perovskite KMgF<sub>3</sub> (space group Pm-3m, no. 221) | DFT-PBE | polycrystalline Poisson's ratio ν (Hill average) 0.234 | v<sub>L</sub> (polycrystal) 6.423 km s⁻¹ | polycrystalline transverse sound velocity 3.784 km s⁻¹ | Debye temperature Θ<sub>D</sub> from the average sound velocity 527.1 K; vs observed: Poisson's ratio = 0.234 (cubic perovskite, 298 K, Hill average of single-crystal elastic constants, ultrasonic pulse), longitudinal speed of sound = 6.669 km/s (cubic perovskite, 293 K, Hill average of single-crystal elastic constants, ultrasonic pulse), transverse speed of sound = 3.934 km/s (perovskite, single crystal, 293 K, Hill average of single-crystal constants, ultrasonic pulse), Debye temperature = 557 K (cubic perovskite, 298 K, from elastic constants, from room-temperature elastic constants, Hill average, ultrasonic pulse)
alpha-Sn (space group Fd-3m) | DFT-PBEsol | polycrystalline Poisson's ratio ν (Hill average) 0.279 | calculated Vickers hardness (empirical relation) 3.279 GPa | v<sub>L</sub> (polycrystal) 3.542 km s⁻¹ | polycrystalline transverse sound velocity 1.962 km s⁻¹ | Debye temperature Θ<sub>D</sub> from the average sound velocity 199.0 K; vs observed: Debye temperature = 210 K (gray); Sn (I41/amd): Vickers hardness = 7 kgf/mm² (microhardness), longitudinal speed of sound = 3380 m/s (293 K), transverse speed of sound = 1.67 km/s (polycrystal, 295 K); Sn (beta (white tin), I41/amd): Poisson's ratio = 0.33
bromargyrite (AgBr) | PET-OMAD-S (machine-learned potential) | polycrystalline Poisson's ratio ν (Hill average) 0.413 | v<sub>L</sub> (polycrystal) 3.044 km s⁻¹ | polycrystalline transverse sound velocity 1.172 km s⁻¹ | Debye temperature Θ<sub>D</sub> from the average sound velocity 139.4 K; vs observed: Poisson's ratio = 0.399, longitudinal speed of sound = 3.06 km/s (low temperature, LA phonon velocity near zone centre), Debye temperature = 144 K (298 K, calorimetric, fitted to room-temperature data)
rock-salt RbCl | DFT-PBEsol | polycrystalline Poisson's ratio ν (Hill average) 0.284 | v<sub>L</sub> (polycrystal) 3.120 km s⁻¹ | polycrystalline transverse sound velocity 1.713 km s⁻¹ | Debye temperature Θ<sub>D</sub> from the average sound velocity 173.8 K; vs observed: Poisson's ratio = 0.297 (isotropic average of measured elastic constants), longitudinal speed of sound = 3.08 km/s (298 K), transverse speed of sound = 1.658 km/s (isotropic speed), Debye temperature = 165 K
rock-salt ZrC (space group Fm-3m), at 12 GPa | DFT-PBEsol | polycrystalline Poisson's ratio ν (Hill average) 0.228 | v<sub>L</sub> (polycrystal) 8.716 km s⁻¹ | polycrystalline transverse sound velocity 5.177 km s⁻¹ | Debye temperature Θ<sub>D</sub> from the average sound velocity 742.0 K; vs observed: ZrC (Fm-3m) at ambient pressure: Poisson's ratio = 0.19 (298 K), longitudinal speed of sound = 8.24 km/s (298 K), Debye temperature = 700 K (from elastic constants, per gram-atom of alloy)
zinc-blende BN, at 2 GPa | DFT-PBEsol | polycrystalline Poisson's ratio ν (Hill average) 0.126 | v<sub>L</sub> (polycrystal) 16.10 km s⁻¹ | polycrystalline transverse sound velocity 10.54 km s⁻¹ | Debye temperature Θ<sub>D</sub> from the average sound velocity 1909 K; vs observed: BN (cubic, F-43m) at ambient pressure: Poisson's ratio = 0.12; BN (zinc blende, F-43m) at ambient pressure: longitudinal speed of sound = 16000 m/s (orientational average, inelastic X-ray scattering), transverse speed of sound = 11200 m/s, or 11.2 km/s (orientational average, inelastic X-ray scattering); BN (zincblende, F-43m) at ambient pressure: Debye temperature = 1700 K (derived from infrared spectrum, infrared spectroscopy)
antifluorite Na<sub>2</sub>Se | DFT-PBEsol | polycrystalline Poisson's ratio ν (Hill average) 0.253 | v<sub>L</sub> (polycrystal) 4.137 km s⁻¹ | polycrystalline transverse sound velocity 2.380 km s⁻¹ | Debye temperature Θ<sub>D</sub> from the average sound velocity 266.5 K
zinc-blende CdTe (space group F-43m, no. 216), -0.5% biaxial strain in the (001) plane | DFT-PBEsol | polycrystalline Poisson's ratio ν (Hill average) 0.351 | v<sub>L</sub> (polycrystal) 3.242 km s⁻¹ | polycrystalline transverse sound velocity 1.552 km s⁻¹ | Debye temperature Θ<sub>D</sub> from the average sound velocity 160.1 K; vs observed: unstrained CdTe (F-43m): Poisson's ratio = 0.4, Debye temperature = 160.8 K (from elastic constants, limit T to 0 K); unstrained CdTe (zincblende, F-43m): longitudinal speed of sound = 3.4 km/s (300 K), transverse speed of sound = 1.7 km/s (300 K)
rock-salt SrSe (space group Fm-3m), at 2 GPa | DFT-PBEsol | polycrystalline Poisson's ratio ν (Hill average) 0.255 | v<sub>L</sub> (polycrystal) 4.465 km s⁻¹ | polycrystalline transverse sound velocity 2.561 km s⁻¹ | Debye temperature Θ<sub>D</sub> from the average sound velocity 277.4 K
cubic perovskite CsCaF<sub>3</sub> | DFT-PBE | polycrystalline Poisson's ratio ν (Hill average) 0.261 | v<sub>L</sub> (polycrystal) 4.538 km s⁻¹ | polycrystalline transverse sound velocity 2.580 km s⁻¹ | Debye temperature Θ<sub>D</sub> from the average sound velocity 319.0 K
PbF2 (space group Fm-3m), at 10 GPa | DFT-PBEsol | polycrystalline Poisson's ratio ν (Hill average) 0.413 | v<sub>L</sub> (polycrystal) 4.148 km s⁻¹ | polycrystalline transverse sound velocity 1.597 km s⁻¹ | Debye temperature Θ<sub>D</sub> from the average sound velocity 216.7 K; vs observed: PbF2 (cubic, Fm-3m) at ambient pressure: Debye temperature = 225 K (single crystal); PbF2 (fluorite, Fm-3m) at ambient pressure: longitudinal speed of sound = 3.407 km/s (single crystal, 298 K, Hill average of single-crystal constants, resonance), transverse speed of sound = 1.72 km/s (polycrystal); PbF2 (β, Fm-3m) at ambient pressure: Poisson's ratio = 0.33
B2 ScCd | PET-OMAD-S (machine-learned potential) | polycrystalline Poisson's ratio ν (Hill average) 0.313 | v<sub>L</sub> (polycrystal) 4.209 km s⁻¹ | polycrystalline transverse sound velocity 2.196 km s⁻¹ | Debye temperature Θ<sub>D</sub> from the average sound velocity 264.6 K